BaIrPbO6 [P312, no. 149]
functional: optB88-vdW
remark: doubtful: it includes the strain energy of another functional's geometry
E_f: -1.5 eV/atom

AgF2H [R-3m, no. 166]
functional: LDA
volume: 13 Å^3/atom

Ti2Co2SiGe [Pm, no. 6], Pm atomic arrangement with 42% mixed pairs
functional: HSE06
calculated electronic band gap: 0.0 eV

BeCuGaSe3 [Cc, no. 9]
functional: r2SCAN
volume: 20 Å^3/atom

LaMnNP [P4/nmm, no. 129], (001) in-plane biaxial strain of +3%
functional: MACE-MPA-0 (machine-learned potential)
volume: 15 Å^3/atom

antifluorite Mg2Si
functional: PET-MAD-S 1.6 (machine-learned potential)
remark: without LO-TO splitting
maximum zone-center phonon frequency (no LO-TO splitting): 283 cm-1
lab value: highest zone-centre phonon = 267 cm⁻¹ (at 300 K)

RePt2SSe5 [P3m1, no. 156]
functional: r²SCAN+rVV10
remark: doubtful
Voigt–Reuss–Hill shear modulus: 29.80 GPa
Hill Young's modulus E_H: 72.68 GPa
C11: 153.4 GPa
C12: 43.97 GPa
C13: 22.82 GPa
C33: 29.64 GPa

IrPt5 [C2/m], at 16 GPa
functional: HSE12
volume: 14 Å^3/atom

C3H6N2S [P21/c, no. 14]
functional: HSE06+D3(BJ)
volume: 9 Å^3/atom
lab value: volume = 9.55 Å³/atom (120 K, diffraction)

LiOsCl6 [R-3, no. 148]
functional: WC
largest on-site spin moment: 1.702 μB

L12 TiPd3 [Pm-3m, no. 221], (111) in-plane biaxial strain of -1.2%
functional: PBEsol
elastic strain energy: 5.910 meV/atom
mean in-plane normal stress in the tension-positive convention: -5.454 GPa

MgAl2O4 spinel [Fd-3m, no. 227]
functional: SCAN
m_h* (harmonic average over directions): 2.687 mₑ

RbCoSe2 [C2/c]
functional: r2SCAN
calculated electronic band gap: 0.0 eV

Rb2AsGeH [P21/m], on the lattice of Rb2AsSnH
functional: PBEsol
Voigt–Reuss–Hill shear modulus: 8.26 GPa
Hill Young's modulus E_H: 20.00 GPa
VRH Poisson's ratio: 0.210
polycrystalline longitudinal sound velocity: 2.559 km s⁻¹
speed of sound (shear waves, polycrystal): 1.550 km s⁻¹
elastic Debye temperature θ_D: 162.6 K

Zr2CoNiSi2 [C2/m, no. 12]
functional: HSE12s
DOS within ~0.2 eV of E_F: 0.364 states/eV per atom

NbPd2Au [R-3m, no. 166]
functional: PBEsol
bulk modulus: 187 GPa

KTlZn2As2 [P-3m1, no. 164], lattice parameters set to KTlZn2P2 values
functional: SCAN
calculated electronic band gap: 0.4 eV

CsRb2Ag3As2 [R-3m, no. 166], biaxially strained by -4.5% in the (0001) plane, cell otherwise fixed
functional: PBEsol
m_h* (harmonic average over directions): 0.341 mₑ
elastic strain energy: 23.97 meV/atom
mean in-plane normal stress in the tension-positive convention: -3.191 GPa

MoSeTe [Cm, no. 8]
functional: LDA
remark: doubtful
average electron effective mass: 0.56 mₑ

RhPdO2 delafossite, uniaxial [0001] strain of -0.8%
functional: PBEsol
DOS within ~0.2 eV of E_F: 0.164 states/eV per atom
⟨v_F⟩: 5.351 10⁵ m/s
elastic strain energy: 0.702 meV/atom
stress along the uniaxial loading direction (positive for tension): -2.317 GPa

AgH2OCl [Pmma]
functional: r2SCAN
elastic Debye temperature θ_D: 163.0 K

Au2AgCu2In2 [C2/m, no. 12]
functional: BEEF-vdW
DOS within ~0.2 eV of E_F: 0.264 states/eV per atom

Nb3MoN2 [P3m1, no. 156]
functional: HSE06
E_f: -0.7 eV/atom

RuRh3Co2 [P3m1, no. 156]
functional: PET-OMat-S (machine-learned potential)
lowest optical phonon frequency at Γ (imaginary shown as negative): 70.53 cm-1

C20Cl14N4 [P-1, no. 2], at 3 GPa
functional: PET-OMat-S+D3(BJ) (machine-learned potential)
volume: 15 Å^3/atom

Cd2ZnSSe2 [Cmc21, no. 36], uniaxial [100] strain of -1.2%
functional: mBJ
m_h* (harmonic average over directions): 0.516 mₑ

Ti2CrCoPt2Al2 [Pmmm, no. 47]
functional: r2SCAN
remark: doubtful
magnetic moment per atom: 0.1 μ_B/atom

AgNaIn2S4 [I-42m, no. 121]
functional: r2SCAN
average electron effective mass: 0.21 mₑ

Zn6SSe2Te3 [Amm2, no. 38]
functional: HSE06
volume: 25 Å^3/atom

CoCrSb [Pnma, no. 62]
functional: HSE06
remark: doubtful: it relaxed to a cell whose proportions differ from the given one's by over 8%
DOS within ~0.4 eV of E_F: 0.316 states/eV per atom
spin polarisation near the Fermi level: 3.79 %
largest on-site spin moment: 3.979 μB

V4AuAlB2 [P-6m2, no. 187]
functional: r2SCAN
E_f: -0.3 eV/atom

ScMnAu2 [P4/mmm, no. 123], lattice parameters set to ScMnPt2 values
functional: LDA
DOS within ~0.2 eV of E_F: 0.830 states/eV per atom
⟨v_F⟩: 3.744 10⁵ m/s
spin polarisation near the Fermi level: -74.70 %
largest on-site spin moment: 2.580 μB